How well do first-principles methods describe L12 TaIr3 (Pm-3m)?

Lattice constant a: calculated: DFT-PBE 3.923 Å; DFT (r2SCAN) 3.898 Å; DFT-PBEsol 3.885 Å | expt.: 3.889 Å (diffraction); 3.886 Å (diffraction)
Volume: calculated: vdW-DF2 16.16 Å³/atom; DFT (r2SCAN) 14.81 Å³/atom; WC 14.74 Å³/atom; revPBE 15.23 Å³/atom; HISS 14.5 Å³/atom; DFT (LDA) 14.34 Å³/atom; BLYP 15.71 Å³/atom; vdW-DF-cx 14.72 Å³/atom; DFT-PBE 15.09 Å³/atom; PET-OMat-S (machine-learned potential) 15.11 Å³/atom; DFT-PBEsol 14.66 Å³/atom; TM 14.7 Å³/atom; PW91 15.1 Å³/atom; hybrid DFT (HSE06) 14.65 Å³/atom | expt.: 14.67 Å³/atom (diffraction); 14.70 Å³/atom (diffraction)
Density: calculated: DFT-PBEsol 21.45 g/cm³; DFT (r2SCAN) 21.24 g/cm³; DFT-PBE 20.84 g/cm³ | expt.: 20.6 g/cm³ (approximate)